Calculated properties

BaCrP2O7 (space group P-1), neutral Ba_i, 44-atom cell
functional: PBEsol+U
net magnetic moment of the simulation cell (spin only): 18 μ_B
highest spin moment of any atom: 4.577 μ_B

scheelite-type calcium molybdenum oxide(001) surface, 5.7 Å film
functional: r2SCAN
calculated Eg: 4.04 eV
experimental value: bulk CaMoO4 (tetragonal scheelite, I41/a): band gap 4.5 eV (single crystal, optical absorption)

Pt3In2 (space group P63/mmc), Cd substituting for In (site 2 of 3), 1 in 16
functional: HISS
density of states within about 0.4 eV of the Fermi energy: 0.187 states/eV per atom

Tl5Br4I(110) surface (space group C2/m), 8.9 Å film
functional: PBEsol
E_vac − E_CBM: 2.84 eV